DFT results

| crystal | space group | system | method | remark | result | experiment |
|---|---|---|---|---|---|---|
| YRh2B2C | I4/mmm, no. 139 | at 20 GPa | r2SCAN | without LO-TO splitting | ω_max(Γ) 1404 cm^-1 | - |
| KTlCl4 | I4_1/a, no. 88 | +4.5% biaxial strain in the (100) plane | LDA | - | computed band gap 2.20 eV | - |
| CrSi | P2_13, no. 198 | +1.5% biaxial strain in the (111) plane | LAK | doubtful: the average over energy may be far from the value at the Fermi level itself, and can even change the other way | near-Fermi-level density of states (DOS, window half-width ≈ 0.2 eV) 0.929 states/eV per atom | - |
| Nb2Au4Cd3 | P-3m1, no. 164 | on the lattice of Zr2Au4Cd3 | PET-MAD-S 1.6 (machine-learned potential) | - | G_Hill 26.96 GPa; VRH-averaged elastic modulus E 73.44 GPa; elastic stiffness coefficient c11 155.1 GPa; elastic stiffness coefficient c12 77.71 GPa; elastic stiffness coefficient c13 57.26 GPa; elastic stiffness coefficient c33 118.1 GPa | - |
| SrCaSnP2 | Cmc2_1, no. 36 | - | HSE06 | - | computed direct band gap 1.198 eV | - |
| IrSn2 | Fm-3m, no. 225 | - | r2SCAN | - | V/N 21.6 Å³/atom | volume 21.22 Å³/atom (diffraction) |
| AlGa2N3 | Cmc2_1, no. 36 | - | PBEsol | - | harmonic mean of the directional hole effective masses 0.547 m_e | - |
| Co2Pt3Ni3 | Pm, no. 6 | - | HSE06 | - | V/N 13.4 Å³/atom | - |
| Pb2GeTe3 | Immm, no. 71 | - | PBEsol | - | formation energy -0.25 eV per atom | - |
| Pb3CdSSe3 | Imm2 | +2% uniaxial strain along [100] | PBEsol | - | average electron effective mass 0.17 m_e | - |
| C4H6 | C2/m, no. 12 | - | LDA | - | V/N 7.6 Å³/atom | - |
| C4Cl4S3 | P-1, no. 2 | - | r2SCAN+D3(BJ) | doubtful | harmonic mean of the directional hole effective masses 3.841 m_e | - |
| TiSnNbS6 | P-31c | - | rev-vdW-DF2 | - | formation energy -0.99 eV per atom | - |
| Ru3Cu2Al5 | P2/m, no. 10 | - | LDA | - | computed band gap 0.00 eV | - |
| TiSiGe | Fdd2, no. 43 | +3% uniaxial strain along [100] | optB88-vdW | - | near-Fermi-level density of states (DOS, window half-width ≈ 0.2 eV) 0.357 states/eV per atom | - |
| Zr6AlSnC2 | Fm-3m | - | PBEsol | - | V/N 18.2 Å³/atom | - |
| MgYRh2Ge2 | P-3m1, no. 164 | - | r2SCAN | - | B_0 116 GPa | - |
| Ti2Nb3Ru5 | P4/mmm, no. 123 | +3% shear strain between [001] and [110] | HSE06 | - | computed band gap 0.00 eV | - |
| C6H9InF3NO | P2_1/c, no. 14 | - | optPBE-vdW | - | V/N 10.4 Å³/atom | - |
| TaNi | Pnma, no. 62 | - | r2SCAN | - | formation energy -0.18 eV per atom | - |
| PbTa6C3Ge4 | R3m, no. 160 | - | PBEsol | - | V/N 17.6 Å³/atom | - |
| Se2S | P2_1, no. 4 | -1.2% biaxial strain in the (001) plane | GLLB-SC | - | harmonic mean of the directional hole effective masses 1.307 m_e | - |
| ScPb2TaO6 | P2_1/c, no. 14 | - | MACE-MPA-0+D3(BJ) (machine-learned potential) | - | wavenumber of the lowest-lying optical phonon at the Brillouin zone centre (negative if imaginary) -27.46 cm^-1 | - |
| MgCdHg2Se4 | P-1, no. 2 | +1.2% biaxial strain in the (010) plane | r2SCAN | - | computed direct band gap 1.649 eV | - |